Computed values

GeHfO3 (R3m, #160)
functional: GGA-PBEsol
B0: 130 GPa

Ta2O5 (tantalum pentoxide) (C2/m, #12), -1.5% (010) biaxial strain
functional: r²SCAN
atomic volume: 17.2 Å³ per atom
measured: unstrained Ta2O5 (Pmmm): volume = 12.73 Å³/atom (diffraction)

AuAgF6 (P-3, #147)
functional: r²SCAN
formation energy from the elements: -1.12 eV atom⁻¹

InAlPAs (P3m1), +3% uniaxial strain along [1-100], other dimensions held
functional: M11
computed minimum direct band gap: 5.516 eV

Ca2LuAgTe4 (P2/m)
functional: PET-MAD-S 1.6 (machine-learned potential)
atomic volume: 30.1 Å³ per atom

CaZnCdWO6 (R3)
functional: GGA-PBEsol
formation energy from the elements: -2.06 eV atom⁻¹

W3MoS7Te (P3m1, #156)
functional: DFT-LDA
remark: doubtful: the gap is so narrow that the bands may be inverted
directionally averaged hole effective mass (harmonic mean): 1.147 m_e

Sr2IrO4 (distrontium iridium tetroxide) (P2/m, #10)
functional: SevenNet-0 (machine-learned potential)
atomic volume: 17.2 Å³ per atom
measured: Sr2IrO4 (I41/acd): volume = 13.89 Å³/atom (diffraction)

MgAgAlSe3 (Cm)
functional: HSE
computed minimum direct band gap: 1.922 eV
directionally averaged hole effective mass (harmonic mean): 0.893 m_e

Cs2AlGaC4O12 (P-1, #2)
functional: r²SCAN
onset of the high-absorption region (α ≥ 10/μm): 5.890 eV
optical reflectance for 589 nm light: 6.408 %
refractive index n (λ = 589 nm): 1.678
imaginary part of the refractive index at 589 nm: 0.000
refractive index n (λ = 193 nm): 1.996
imaginary part of the refractive index at 193 nm: 0.282

In3S4 (Cmmm, #65), under uniaxial strain of -3% in the [010] direction, other dimensions fixed
functional: vdW-DF-cx
electronic density of states near the Fermi level (within about 0.2 eV): 0.138 states/eV per atom
applied uniaxial stress (σ > 0 for tension): -4.077 GPa

Co2PtGa3 (P4/mmm, #123)
functional: DFT-LDA
electronic density of states near the Fermi level (within about 0.2 eV): 0.366 states/eV per atom